Calculated properties

Calculations on CdS [P4_2/mnm, #136] (-3.6% strain applied along the [110] axis) with HSE06 yield a theoretical E_gap of 1.91 eV. In the lab, unstrained CdS (P63mc) shows a band gap of 2.42 eV.
With r2SCAN, we obtain for Au2HgSiSSe3 [Cm, #8] (at the lattice parameters of Ag2HgSiSSe3) a theoretical E_gap of 0.59 eV.
With HSE06, we obtain for TaPb2CGe2 [I-4m2, #119] a theoretical E_gap of 0.00 eV.
Calculations on NaH3N3C3O3Cl [R3m, #160] (-2.25% isotropic strain within the (0001) plane) with HISS yield a theoretical E_gap of 7.33 eV.
Calculations on Rb4Li2BiSb [Amm2, #38] ([001] axis strained by +3%, remaining dimensions unchanged) with GW (G0W0@r2SCAN) yield a theoretical E_gap of 1.26 eV.
With HSE06+D3(BJ), we obtain for Pt3SSe2Te3 [P3m1] a theoretical E_gap of 0.00 eV.
Calculations on ZrAgGa [P-6m2, #187] (at the lattice parameters of ZrAgAl) with r2SCAN-L yield a theoretical E_gap of 0.00 eV.
With optB88-vdW, we obtain for Ti3Pt2Ga [P4/mmm, #123] a theoretical E_gap of 0.00 eV.
Calculations on Ge2SeTe [Pmm2, #25] with LDA (VWN) yield a theoretical E_gap of 0.00 eV.
With HSE06, we obtain for TaCuGeSi [P4/nmm, #129] (at the lattice parameters of HfCuGeSi) a theoretical E_gap of 0.00 eV.
Calculations on La3YO8 [Cm, #8] with r2SCAN0 yield a theoretical E_gap of 5.54 eV.
Calculations on CdMgAsO4F [C2/c] with HSE06 yield a theoretical E_gap of 4.44 eV.
With HSE06, we obtain for Zn2Ga2Sn [P-3m1, #164] (at the lattice parameters of Au2Ga2Sn) a theoretical E_gap of 0.00 eV.
Calculations on L12 Cu3Al [Pm-3m, #221] with HSE12s yield a theoretical E_gap of 0.00 eV.
With HSE06, we obtain for CaNiRuSi2 [I-4m2, #119] a theoretical E_gap of 0.00 eV.
Calculations on CaF2 [Fm-3m, #225] (under +3.38% shear between [110] and [001]) with DD-r2SCANH yield a theoretical E_gap of 12.77 eV. In experiments on unstrained CaF2 (Fm-3m), the band gap is 12.0 eV.